DFT results

TlAlSiTe4 in I222; HSEsol; calculated energy gap 1.77 eV
Ba2Pd2Sn intermetallic in Fdd2; r²SCAN; V/N 28.5 Å^3/atom
Mn2CoSb in Cmcm; r²SCAN (remark: the magnetic order is undecided); magnetization M 2.42 μB/atom [observed: Mn2CoSb (F-43m): saturation moment per atom = 0.98 μB (polycrystal, 5 K, SQUID)]
Cs3Co2Fe2O8 (cesium cobalt iron oxide) in P1; r2SCAN+U; magnetization M 0.07 μB/atom
KPd3O6 (potassium palladium oxide) in C2/m; HSE06+D3; calculated energy gap 2.01 eV
dicesium selenide in Fdd2; HSE; calculated energy gap 2.79 eV
Lu2Co15Cd2 intermetallic in R-3m; r²SCAN; magnetization M 1.28 μB/atom
TiVCl6 in R-3; GGA-PBE; mass density 2.86 g/cm3; cohesive energy (E_coh) 3.81 eV/atom; Fermi-level density of states 0.22 per eV per atom
cobaltous chloride in Fm-3m; r2SCAN+rVV10; largest atomic magnetic moment 2.62 Bohr magnetons; magnetic polarization J 0.00 T; energy of the lowest non-ferromagnetic order relative to the ferromagnetic state -9 meV per magnetic atom [observed: CoCl2 (rhombohedral, R-3m): ordered moment = 3.1 μB (for Co, neutron diffraction)]
KMn3O4 (potassium manganese oxide) in I-4; r2SCAN+U; V/N 13.6 Å^3/atom
ScTiCo2 intermetallic in Fm-3m; r²SCAN; magnetization M 0.27 μB/atom
Hg3TiS2F6 in P-3m1; r2SCAN+rVV10; ΔHf -2.08 eV/atom
dicobalt trioxide in R-3c; a test of r2SCAN+U's magnetic order (no splitting calculated); HSE06-calculated average altermagnetic (AM) splitting of opposite-spin bands 0.000 eV
K2Na8O5 (potassium sodium oxide) in I4/mmm; GGA-PBE; mass density 2.43 g/cm3; cohesive energy (E_coh) 2.89 eV/atom
Tl3TaS4 (thallium tantalum sulfide) in I-43m; r2SCAN with spin-orbit coupling; r2SCAN spin splitting at the valence band maximum 5 meV; r2SCAN-calculated Rashba SOC parameter α of the VB edge 0.20 eV Å; fraction of the valence-band-edge spin texture along a single axis (r2SCAN) 100 %; overall single-axis fraction of the VBM spin texture (r2SCAN) 33 %; r2SCAN split-off energy at the conduction band minimum 0.627 eV
Sr3AsCl3 in Pm-3m; HSEsol; magnetization M 0.00 μB/atom
RbLiAu2S2 (rubidium lithium gold sulfide) in Cmme; r2SCAN+rVV10; ΔHf -0.76 eV/atom
strontium metaniobate in Amm2; r²SCAN; V/N 13.8 Å^3/atom [observed: SrNb2O6 (P21/c): volume = 13.18 Å³/atom (diffraction)]
CoSCl in P63mc; r2SCAN+rVV10; mass density 4.05 g/cm3; decomposition energy ΔEd (compound minus competing phases) 78 meV/atom; cohesive energy (E_coh) 3.84 eV/atom
thallium monofluoride in R-3; r2SCAN+rVV10; mass density 7.19 g/cm3; cohesive energy (E_coh) 3.39 eV/atom [observed: TlF (Pbcm): density = 8.36 g/cm³ (293 K), cohesive energy = 582 kJ/mol, or 3.02 eV per atom (heats of formation)]
rubidium hexafluorotantalate(V) in R-3; HSE; ΔHf -3.40 eV/atom
KBa2Mn2Bi5 intermetallic in Cmcm; r²SCAN; ΔHf -0.61 eV/atom
Cs10Fe2O3Se5 in P-3m1, transition: Néel; r2SCAN+rVV10 fit to orders; Weiss constant from a fit to ordered spin states -2012 K; width of the magnon spectrum from mapping the energies of magnetic orders onto a spin model 185 meV; spin-wave velocity (total-energy mapping) 68.5 km/s
Rh2Sn intermetallic in P63/mmc; r²SCAN; ΔHf -0.32 eV/atom